DFT results

## Cr3Si-type trimolybdenum silicide, (001)-plane biaxial strain: +3%
revTPSS results
density of electronic states g(E) within roughly 0.2 eV on either side of the Fermi level: 0.521 states/eV per atom
energy relative to the unstrained structure: 43.14 meV atom⁻¹
average in-plane normal stress (+ tensile, − compressive): 15.09 GPa

## FeAl (Pm-3m)
GGA-PBEsol results
density of electronic states g(E) within roughly 0.2 eV on either side of the Fermi level: 1.105 states/eV per atom
mean Fermi speed: 3.157 10⁵ m/s
spin polarization near the Fermi level: -72.44 %
maximum spin magnetic moment on a single atom: 0.707 μB
expt.: ordered moment 0 μB (for Fe)

## tetragonal Nb8Mn (I4/mmm)
DFT-LDA results
density of electronic states g(E) within roughly 0.2 eV on either side of the Fermi level: 1.183 states/eV per atom

## delta-U2Ti
r²SCAN results
density of electronic states g(E) within roughly 0.2 eV on either side of the Fermi level: 1.345 states/eV per atom
mean Fermi speed: 2.377 10⁵ m/s

## tetragonal Fe4IrNiGe2 (P-4m2)
GGA-PBEsol results
density of electronic states g(E) within roughly 0.2 eV on either side of the Fermi level: 0.668 states/eV per atom
spin polarization near the Fermi level: -42.94 %
maximum spin magnetic moment on a single atom: 2.662 μB

## monoclinic CuPbS3 (P21/m), in the CuGeS3 lattice
HSE results
remark: doubtful: a control may not isolate what it is meant to, or may not be quite as described
density of electronic states g(E) within roughly 0.2 eV on either side of the Fermi level: 0.203 states/eV per atom

## rhombohedral NbSnPtSe6 (R3), in the NbSnPtS6 lattice
rVV10 results
density of electronic states g(E) within roughly 0.2 eV on either side of the Fermi level: 0.502 states/eV per atom

## tetragonal Ta7Mo (I4/mmm), (001)-plane biaxial strain: +0.5%
TM results
density of electronic states g(E) within roughly 0.2 eV on either side of the Fermi level: 1.188 states/eV per atom
energy relative to the unstrained structure: 0.671 meV atom⁻¹
average in-plane normal stress (+ tensile, − compressive): 1.202 GPa

## HfMn2As2 (I4/mmm), +1% biaxial strain in the (110) plane
r²SCAN results
density of electronic states g(E) within roughly 0.2 eV on either side of the Fermi level: 0.772 states/eV per atom
energy relative to the unstrained structure: 2.281 meV atom⁻¹
average in-plane normal stress (+ tensile, − compressive): 2.244 GPa

## orthorhombic Hf3Nb3Ir2 (Pmm2)
r2SCAN+D3(BJ)-ATM+SOC results
density of electronic states g(E) within roughly 0.2 eV on either side of the Fermi level: 0.791 states/eV per atom

## tetragonal CoPtNi2Cu4 (I4mm)
GGA-PBEsol results
density of electronic states g(E) within roughly 0.2 eV on either side of the Fermi level: 1.228 states/eV per atom
spin polarization near the Fermi level: -61.55 %
Hill shear modulus: 68.33 GPa
Young's modulus (Voigt–Reuss–Hill average): 184.3 GPa
C11: 256.6 GPa
C12: 179.9 GPa

## tetragonal Nb8Re (I4/mmm)
DFT-LDA results
density of electronic states g(E) within roughly 0.2 eV on either side of the Fermi level: 1.132 states/eV per atom

## cubic TiP (titanium monophosphide) (Fm-3m)
BLYP results
density of electronic states g(E) within roughly 0.2 eV on either side of the Fermi level: 0.750 states/eV per atom
mean Fermi speed: 4.643 10⁵ m/s
Hill shear modulus: 72.93 GPa
Young's modulus (Voigt–Reuss–Hill average): 181.3 GPa
C11: 263.9 GPa
C12: 44.42 GPa

## AuPTe (Cm), -1.2% uniaxial strain along [010]
HSE results
density of electronic states g(E) within roughly 0.2 eV on either side of the Fermi level: 0.214 states/eV per atom

## tetragonal SbSO (I4/mmm), pressurized to 6 GPa
HSE results
density of electronic states g(E) within roughly 0.2 eV on either side of the Fermi level: 0.034 states/eV per atom

## monoclinic V2Mo5 (C2/m)
r²SCAN results
density of electronic states g(E) within roughly 0.2 eV on either side of the Fermi level: 0.526 states/eV per atom
Hill shear modulus: 107.4 GPa
Young's modulus (Voigt–Reuss–Hill average): 282.1 GPa
ν_VRH: 0.314
speed of sound (longitudinal, polycrystalline): 6.535 km s⁻¹
transverse wave speed cT in a polycrystalline solid: 3.406 km s⁻¹